DFT results

Ag2V3S6Te in P-62m | WC | N(E) within ~0.4 eV of EF: 0.457 states/eV per atom
Y2ScAlN4 in Pmm2, in the Y2GaAlN4 lattice | DFT-LDA | calculated minimum direct band gap: 1.150 eV
GaB2As3 in P3m1 | SevenNet-l3i5 (machine-learned potential) | volume per atom: 16.2 Å³ per atom
TiAg in Pm-3m | WC | volume per atom: 17.0 Å³ per atom [measured: TiAg (P4/mmm): volume = 17.17 Å³/atom (diffraction)]